Calculations on Mg<sub>2</sub>Cd<sub>4</sub>S<sub>3</sub>Se<sub>3</sub> (space group No. 156) with DFT (PBEsol) yield a volume of 26 Å3/atom.
Calculations on MnBr<sub>2</sub> (space group No. 164) with rev-vdW-DF2 (remark: not the ground state) yield a volume of 26 Å3/atom.
With DFT (PBEsol), we obtain for FeCo2NiB4 (space group Pm) (+2% biaxial strain in the (010) plane, other dimensions held) (remark: doubtful) a density of electronic states g(E) within roughly 0.2 eV on either side of the Fermi level of 0.296 states/eV per atom.
With DFT (PBEsol), we obtain for Pb<sub>3</sub>ZrTi<sub>2</sub>O<sub>9</sub> (space group No. 65) (under 4.5 GPa pressure) a volume of 13 Å3/atom.
Calculations on CdSiAsCl (space group No. 156) (under 2 GPa pressure) with rev-vdW-DF2 (remark: doubtful) yield a density of electronic states g(E) within roughly 0.2 eV on either side of the Fermi level of 0.264 states/eV per atom.
With DFT (PBEsol), we obtain for a 2D sheet of In<sub>3</sub>GaSe<sub>3</sub>S (strained -0.75% along both in-plane axes) (remark: without LO-TO splitting) a highest-frequency Γ mode without LO–TO splitting of 302 cm⁻¹.
Calculations on Al<sub>2</sub>AsBi (space group No. 115) (using the Al<sub>2</sub>AsSb cell parameters) with B3LYP yield a calculated band-gap energy of 1.3 eV.
Calculations on ordered Na<sub>0.5</sub>Li<sub>0.5</sub>S (space group No. 164) with HSE06@PBE yield a calculated band-gap energy of 2.2 eV.
Calculations on β-tin Si (space group No. 141) with GFN1-xTB (tight binding) (remark: without LO-TO splitting) yield a highest-frequency Γ mode without LO–TO splitting of 298 cm⁻¹. In experiments on Si (Fd-3m), the highest zone-centre phonon is 521 cm⁻¹ (at room temperature, by Raman spectroscopy).
Calculations on Mn (space group Fm-3m) with revPBE yield a volume of 11 Å3/atom. In the lab, Mn (I-43m) shows a volume of 12.21 Å³/atom (298 K, diffraction).
With DFT (PBEsol), we obtain for La<sub>3</sub>AlN (space group No. 221) (using the Er<sub>3</sub>AlN cell parameters) a density of electronic states g(E) within roughly 0.2 eV on either side of the Fermi level of 0.496 states/eV per atom.
Calculations on ScGa<sub>5</sub>N<sub>6</sub> (space group No. 8) with DFT (PBE) yield an average electron effective mass of 0.21 m_e.
With DFT-LDA, we obtain for Sn5GeSi10 (space group P2) (+2% biaxial strain in the (100) plane) a strain energy E<sub>s</sub> of 7.064 meV/atom and an average in-plane stress (σ<sub>xx</sub> + σ<sub>yy</sub>)/2 (tensile > 0) of 2.295 GPa.
Calculations on Fe<sub>2</sub>PtNi<sub>9</sub> (space group No. 65) with TPSS (remark: doubtful: it includes the strain energy of another functional's geometry) yield a formation energy from the elements of -0.1 eV per atom.
With PET-OMat-S (machine-learned potential), we obtain for InGa3AlAs5 (space group R3m) a Debye characteristic temperature from elastic data of 300.8 K.
Calculations on Ce (space group Fm-3m) (started as C2/m) with PET-OMat-S (machine-learned potential) yield a volume of 26 Å3/atom. Experiment gives Ce (P63/mmc) a volume of 34.38 Å³/atom (diffraction).
With vdW-DF-C09, we obtain for 2H-GaSb ((0001)-plane biaxial strain: +0.5%) a strain energy E<sub>s</sub> of 0.551 meV/atom and an average in-plane stress (σ<sub>xx</sub> + σ<sub>yy</sub>)/2 (tensile > 0) of 0.583 GPa.
With PET-MAD-S 1.6+D3(BJ) (machine-learned potential), we obtain for rock salt ZnO (space group No. 225) ((001)-plane biaxial strain: +0.5%) a strain energy E<sub>s</sub> of 0.359 meV/atom and an average in-plane stress (σ<sub>xx</sub> + σ<sub>yy</sub>)/2 (tensile > 0) of 1.192 GPa.
With DFT (PBEsol), we obtain for KRbMn<sub>2</sub>F<sub>6</sub> (space group No. 225) a highest spin magnetic moment among all atomic sites of 4.151 μ_B.
Calculations on GeS (space group No. 216) with r2SCAN meta-GGA (remark: doubtful: the gap is so narrow that the bands may be crossed or inverted) yield a calculated band-gap energy of 0.1 eV. Measurements on GeS (orthorhombic layered alpha-GeS, Pnma) find a band gap of 1.56 eV (300 K, optical absorption).
Calculations on MnFePtPd (space group No. 47) (using the MnFePtNi cell parameters) with WC yield a net magnetization of 1.6 μ_B/atom.
Calculations on In<sub>2</sub>ScGaO<sub>6</sub> (space group No. 187) with DFT (PBEsol) (remark: without LO-TO splitting) yield a highest-frequency Γ mode without LO–TO splitting of 646 cm⁻¹.
With DFT (PBE), we obtain for KYS<sub>2</sub> (space group No. 166) (ε_[1-100] = +3%, uniaxial) (remark: without LO-TO splitting) a highest-frequency Γ mode without LO–TO splitting of 259 cm⁻¹.
With PBE+D3(BJ), we obtain for Hg<sub>2</sub>AsI (space group No. 160) a volume of 34 Å3/atom.